crystal  symmetry  theory  average volume per atom [Å³/atom]  experiment
MnRb2S2  Ibam, no. 72  r2SCAN+rVV10  28.7  volume = 29.44 Å³/atom (diffraction)